We ran PET-MAD-S 1.6 (machine-learned potential) on Nb3 Sb4 Ta1 (Pmm2, orthorhombic) and found that its volume is 21 Å³ per atom.
When Ge1 O4 Sn1 (P2/c, monoclinic) is calculated with rigid-ion Morse (force field), the volume is 11 Å³ per atom.
When Hf1 S4 Sn1 (P2/m, monoclinic) is calculated with vdW-DF, the volume is 25 Å³ per atom.
When potassium metatantalate (KTaO₃) (Pm3̄m, cubic) (ε_biax = -2% in the (001) plane) is calculated with PBE, the volume is 13 Å³ per atom. Experiment gives unstrained KTaO3 (Pm-3m) a volume of 12.69 Å³/atom (298 K, diffraction).
When Mg3 Se1 Te2 (Imm2, orthorhombic) (under uniaxial strain of -1.5% in the [100] direction) is calculated with PET-MAD-S 1.6 (machine-learned potential), the volume is 31 Å³ per atom.
When VNbO4 (Cmmm) (+0.8% biaxial strain in the (001) plane) is calculated with PBEsol, the volume is 11 Å³ per atom.
When high cristobalite (silicon(IV) oxide) (ε_biax = -1% in the (110) plane) is calculated with PW91, the volume is 17 Å³ per atom. When unstrained SiO2 (Fd-3m) is measured, the volume is 15.04 Å³/atom (diffraction).
We ran rigid-ion Morse (force field) on O8 Si1 Zr3 (R3̄m, rhombohedral) and found that its volume is 11 Å³ per atom.
When Ge1 Si1 W1 (Fdd2, orthorhombic) is calculated with r2SCAN, the volume is 14 Å³ per atom.
We ran PW91 on SiSn (P3m1) and found that its volume is 28 Å³ per atom.
When Ba2 O6 Sn1 Ti1 (P4/mmm, tetragonal) (under uniaxial strain of +2.4% in the [001] direction) is calculated with PBE, the volume is 14 Å³ per atom.
When hafnium titanate (HfTiO₄) (Pmn2₁, orthorhombic) (ε_biax = +2.25% in the (001) plane) is calculated with PBE, the volume is 19 Å³ per atom.